Calculated properties

DFT (r2SCAN) run on GeV₃C₃Sn (Pmm2) finished: D_calc = 5.421 g/cc, avg. NN distance rNN = 2.030 Å, cell length a = 3.350 Å, lattice parameter b = 6.843 Å, unit-cell parameter c = 5.081 Å, d_avg (V site to first-shell neighbours) = 2.060 Å
DFT-PBEsol run on BAlP₂ (R3m) finished: D_calc = 2.617 g/cc, avg. NN distance rNN = 2.076 Å, cell length a = 3.504 Å, unit-cell parameter c = 17.86 Å, mean bond length between the B site and its 4 nearest neighbours = 2.075 Å
DFT-PBEsol run on Ga2PAs (P3m1) finished: D_calc = 4.774 g/cc, avg. NN distance rNN = 2.387 Å, cell length a = 3.910 Å, unit-cell parameter c = 12.89 Å, mean bond length between the Ga site and its 4 nearest neighbours = 2.402 Å
DFT-PBEsol run on HfCo₂Si₂ (I4/mmm) finished: D_calc = 9.035 g/cc, avg. NN distance rNN = 2.342 Å, cell length a = 3.689 Å, unit-cell parameter c = 9.522 Å, mean bond length between the Hf site and its 16 nearest neighbours = 2.932 Å
DFT-PBEsol run on cubic BaSnO3 (Pm-3m) finished: D_calc = 7.141 g/cc, avg. NN distance rNN = 2.239 Å, cell length a = 4.135 Å, mean bond length between the Ba site and its 12 nearest neighbours = 2.924 Å; vs experiment: density 7.24 g/cm³, a = 4.117 Å (powder, X-ray diffraction)
DFT-PBE run on A15 Nb₃Ga (Pm3̄n), +1.5% uniaxial strain along [001] finished: D_calc = 8.305 g/cc, avg. NN distance rNN = 2.647 Å, shortest bond length from Ga to its first coordination sphere = 2.888 Å, distance from Ga to its farthest first-shell neighbor = 2.917 Å, mean transverse normal strain = -0.497 %
DFT-PBEsol run on L12 Fe3Pt (Pm-3m), +1% uniaxial strain along [001] finished: D_calc = 12.19 g/cc, avg. NN distance rNN = 2.583 Å, shortest bond length from Pt to its first coordination sphere = 2.583 Å, distance from Pt to its farthest first-shell neighbor = 2.601 Å, mean transverse normal strain = -0.385 %
DFT-PBEsol run on PbSrHf2O6 (Fm-3m) finished: D_calc = 8.879 g/cc, avg. NN distance rNN = 2.231 Å, cell length a = 8.240 Å, smallest separation between any lead atom and another atom = 2.913 Å
DFT (r2SCAN) run on Pd₃In₂Bi₂ (C2/m) finished: D_calc = 10.38 g/cc, avg. NN distance rNN = 2.786 Å, cell length a = 12.97 Å, lattice parameter b = 4.421 Å, unit-cell parameter c = 5.627 Å, angle β between the conventional lattice vectors a and c = 106.5 °
DFT-PBE run on GeSnO₄ (Cmmm) finished: D_calc = 6.334 g/cc, avg. NN distance rNN = 1.952 Å, cell length a = 6.527 Å, lattice parameter b = 6.645 Å, unit-cell parameter c = 3.087 Å, mean bond length between the Sn site and its 6 nearest neighbours = 2.071 Å
DFT-PBE run on Mo₂CoNiSi₈ (P2/m) finished: D_calc = 5.120 g/cc, avg. NN distance rNN = 2.334 Å, cell length a = 6.377 Å, lattice parameter b = 3.688 Å, unit-cell parameter c = 7.667 Å, angle β between the conventional lattice vectors a and c = 106.1 °
DFT-PBEsol run on VCo₆Ge₃Si₃ (P6mm) finished: D_calc = 7.655 g/cc, avg. NN distance rNN = 2.354 Å, cell length a = 4.859 Å, unit-cell parameter c = 7.499 Å, mean bond length between the V site and its 20 nearest neighbours = 2.950 Å
DFT-PBEsol run on GeBiGaSe₄ (I4̄m2) finished: D_calc = 6.586 g/cc, avg. NN distance rNN = 2.702 Å, cell length a = 5.608 Å, unit-cell parameter c = 10.70 Å, mean bond length between the Ga site and its 6 nearest neighbours = 2.730 Å
DFT (LDA) run on GeHf₂C₂Sn (P3m1) finished: D_calc = 8.941 g/cc, avg. NN distance rNN = 2.186 Å, cell length a = 3.441 Å, unit-cell parameter c = 10.37 Å, d_avg (Hf site to first-shell neighbours) = 2.108 Å
DFT-PBEsol run on Zr₃Hf₂O₁₀ (C2/m) finished: D_calc = 8.163 g/cc, avg. NN distance rNN = 2.175 Å, cell length a = 11.84 Å, lattice parameter b = 3.570 Å, unit-cell parameter c = 8.744 Å, angle β between the conventional lattice vectors a and c = 119.5 °
DFT-PBEsol run on Ga₃PNSb (P3m1) finished: D_calc = 5.317 g/cc, avg. NN distance rNN = 2.212 Å, cell length a = 3.755 Å, unit-cell parameter c = 9.613 Å, mean bond length between the N site and its 4 nearest neighbours = 2.146 Å